First-principles data

TaMoN2Br2 (space group P-6m2) | PBE (remark: doubtful: it includes the strain energy of another functional's geometry) | formation energy: 0.0 eV/atom
CaF2-type cobalt disilicide, -2.25% (110) biaxial strain | r²SCAN | volume: 12 Å³/atom; vs measured: unstrained CoSi2 (Fm-3m): volume = 12.87 Å³/atom (diffraction)
hexagonal CdH2O2 | r2SCAN+rVV10 | mean electron effective mass: 0.33 m_e
fcc palladium | revTPSS | bulk modulus: 207 GPa; vs measured: bulk modulus = 187 GPa (fcc)
SiGe5N8 (space group Pm, monoclinic) | LDA | theoretical band gap: 2.6 eV
tetragonal lithium indate, +1.2% (001) biaxial strain | PBEsol | strain normal to the (001) plane: -1.757 %
Ga3AlN2As2 (space group P3m1) | PET-MAD-S 1.6 (machine-learned potential) | volume: 16 Å³/atom
In2AsP (space group P-4m2, tetragonal) | SevenNet-l3i5 (machine-learned potential) | formation energy: -0.2 eV/atom
InGa2AlP4 (space group P-4m2) | PBEsol | theoretical smallest direct gap: 1.347 eV
Y2Ni8GaAl (space group Cmmm), +1% biaxial strain in the (010) plane, other dimensions held | optB88-vdW | theoretical band gap: 0.0 eV
Hg5Se4Te (space group I-4m2, tetragonal), -3% uniaxial strain parallel to [001] | PBEsol | volume: 30 Å³/atom
A-lanthanum sesquioxide, -1.5% (0001) biaxial strain | PBE (remark: doubtful) | hole mass (harmonic mean over directions): 1.315 m_e
fcc elemental rhodium, pressurized to 6 GPa | MEAM (force field) | volume: 13 Å³/atom; vs measured: Rh (Fm-3m) at ambient pressure: volume = 13.75 Å³/atom (diffraction)
Pd4GeSi (space group P-6m2, hexagonal) | r2SCAN+rVV10 | formation energy: -0.4 eV/atom
ruthenium diselenide (RuSe2) (space group Pnnm, orthorhombic) | PBE+SOC | theoretical smallest direct gap: 1.131 eV
HfNiSi (space group F-43m, cubic), +1.5% uniaxial strain parallel to [001] | RPBE | volume: 17 Å³/atom
zinc blende cadmium(II) selenide, -1.5% (111) biaxial strain | GW (G0W0 from PBE) | theoretical band gap: 1.3 eV; vs measured: unstrained CdSe (zincblende, F-43m): band gap = 1.7 eV (300 K)
Ru3NiSi8 (space group Pmmm, orthorhombic) | MACE-MPA-0 (machine-learned potential) (remark: doubtful: it relaxed to a cell whose proportions differ from the given one's by over 8%) | lowest optical phonon at the zone centre (negative if imaginary): 39.51 cm⁻¹
lanthanum gallium oxide (LaGaO3) (space group Imma, orthorhombic) | PBE+D3 (remark: doubtful) | hole mass (harmonic mean over directions): 1.482 m_e
SnSi5C4Ge2 (space group P3m1, trigonal), +1.5% (10-10) biaxial strain | r²SCAN | density of states within about 0.4 eV of the Fermi level: 0.136 states/eV per atom | energy relative to the unstrained cell: 5.895 meV/atom | mean in-plane stress, positive in tension: 4.490 GPa
Al3InN4 (space group Pm-3m, cubic), pressurized to 6 GPa | LDA | lowest optical phonon at the zone centre (negative if imaginary): 193.7 cm⁻¹ | mean electronic relative permittivity: 5.823
germanium monophosphide (GeP), two-dimensional (2D) nanosheet | PBEsol | electron affinity: 4.0 eV
Co2V4O13 (space group C2/m, monoclinic) | r²SCAN | theoretical gap between filled and empty bands at the mesh's k-points, which can be wider than the band gap (0 if under 0.1 eV): 0.00 eV
RuCoSi4 (space group R-3m, rhombohedral), pressurized to 5 GPa | PET-OMat-S (machine-learned potential) | volume: 14 Å³/atom
diantimony tritelluride (Sb2Te3) (space group Pnma, orthorhombic), +1.2% uniaxial strain parallel to [001] | PBE+D3(BJ) | longest distance from Te to its first shell of neighbours: 3.296 Å | mean transverse strain: -0.457 %
Sb2Se2Te, two-dimensional (2D) nanosheet, both in-plane lattice constants changed by +1.5% | PBEsol (remark: doubtful) | ionization energy: 5.5 eV
anatase TiO2 (space group I41/amd) | r²SCAN | volume: 11 Å³/atom; vs measured: volume = 11.17 Å³/atom (diffraction)
D022 zirconium trialuminide | PBE | volume: 18 Å³/atom
CuBS2 (space group I-42d) | LDA | hole mass (harmonic mean over directions): 0.579 m_e
Zr2CoCu (space group Pm, monoclinic) | EAM (force field) (remark: doubtful: it relaxed to a cell whose proportions differ from the given one's by over 8%) | lowest optical phonon at the zone centre (negative if imaginary): 94.04 cm⁻¹
Hf3ZrO8 (space group Pmm2, orthorhombic), +1.6% biaxial strain parallel to (001), zero out-of-plane strain | PBE | theoretical band gap: 4.2 eV
beta-cobalt metal | PBE | elastic Debye temperature: 497.2 K; vs measured: Debye temperature = 410 K (cubic)